Computed values

crystal; symmetry; system; functional; remark; atomic volume [Å3/atom]; measured
titanium copper germanide TiCu2Ge; P4/mmm; -; HSEsol; -; 13.5; -
BaB2PbO6; R-3; +1% equibiaxial strain in (10-10); DFT-r2SCAN; -; 13.9; -
ordered Hg0.6Zn0.4Te; I-4m2; under uniaxial strain of +2.4% in the [001] direction; Stillinger-Weber (force field); -; 31.7; -
SrLaN4; C2; -; DFT-r2SCAN; -; 15.0; -
In3Ga2N4As; R3m; +2.25% uniaxial strain along [0001]; r2SCAN+SOC; -; 16.2; -
alpha-quartz silica; -; -; DFT-r2SCAN; -; 12.6; volume 12.54 Å³/atom (diffraction)
MoVTe4; P-6m2; -3% uniaxial strain along [1-100]; r2SCAN+rVV10; -; 25.5; -
intermetallic WPtAg; P4/nmm; +1.2% equibiaxial strain in (001); PET-OMat-S (machine-learned potential); -; 16.5; -
manganese cadmium oxide MnCd3O4; Pmmm; -; MACE-MPA-0 (machine-learned potential); not the ground state; 13.1; -
TiNiCu; Cmcm; -; EAM (force field); doubtful: it relaxed to a cell whose proportions differ from the given one's by over 8%; 13.5; -
CsK4CuO2Se; P4/mmm; under uniaxial strain of +0.75% in the [001] direction; DFT-r2SCAN; -; 29.2; -
Ba2ZnTeO6; Fm-3m; -; PET-OMAD-S (machine-learned potential); -; 13.7; -